PBE+D3(BJ) gives Sb-site Si in rhombohedral antimony triiodide (R-3, No. 148) (-0.5% biaxial strain in the (0001) plane, 1/8 doping) a length of lattice vector a of 7.356 Å, a c of 20.41 Å, a ⟨d⟩ from the doped site to its 6 NNs of 2.805 Å and a relative variation of the volume per atom of -0.780 %.
PBE+D3(BJ) gives rhombohedral scandium(III) telluride (Sc2Te3) (R-3m, No. 166) a length of lattice vector a of 4.064 Å, a c of 29.84 Å, a ρ of 5.519 g/cm3, an average nearest-neighbor distance ⟨d_NN⟩ of 2.860 Å and an average interlayer distance d of 9.945 Å. Experimentally, Sc2Te3 (phase not stated) has a density of 5.29 g/cm³.
DFT-PBEsol predicts that orthorhombic ordered Sc0.6In0.4N (Immm, No. 71) has a length of lattice vector a of 3.215 Å, a b-axis length of 4.559 Å, a c of 15.98 Å, a ρ of 6.162 g/cm3, an average nearest-neighbor distance ⟨d_NN⟩ of 2.238 Å and a shortest interatomic distance d_min of 2.192 Å.
DFT-PBEsol gives tetragonal CaCo2As2 (I4/mmm, No. 139) a length of lattice vector a of 3.953 Å, a c of 10.09 Å, a ρ of 6.483 g/cm3, an average nearest-neighbor distance ⟨d_NN⟩ of 2.460 Å and a shortest interatomic distance d_min of 2.299 Å. As measured, it has c = 10.273 Å (ThCr2Si2-type collapsed tetragonal, x-ray diffraction).
DFT-r2SCAN predicts that As-site Ge in tetragonal ZrCuSiAs (P4/nmm, No. 129) (1 in every 8 substituted) has a length of lattice vector a of 3.660 Å, a c of 9.638 Å, a ⟨d⟩ from the doped site to its 8 NNs of 2.622 Å and a relative variation of the volume per atom of -0.274 %.
DFT-PBE predicts that wurtzite InP (P63mc) has a length of lattice vector a of 4.203 Å, a c of 6.896 Å, a ρ of 4.589 g/cm3, an average nearest-neighbor distance ⟨d_NN⟩ of 2.576 Å and a shortest interatomic distance d_min of 2.576 Å. In experiments on InP (F-43m), the density is 4.79 g/cm³ (theoretical density). In experiments on InP (P63mc), a = 4.142, c = 6.801 Å (nanostructure, X-ray diffraction).
DFT-PBE gives Si-site In (site 1 of 3) in monoclinic ordered Sn0.25Si0.25Ge0.5 (Pm, No. 6) (1 in every 6 substituted) a length of lattice vector a of 7.270 Å, a b-axis length of 4.200 Å, a c of 10.33 Å, a ⟨d⟩ from the doped site to its 4 NNs of 2.623 Å and a relative variation of the volume per atom of 2.476 %.
DFT-PBE predicts that Mg4CdS5 (Cm) has a length of lattice vector a of 7.034 Å, a b-axis length of 4.061 Å and a c of 16.73 Å.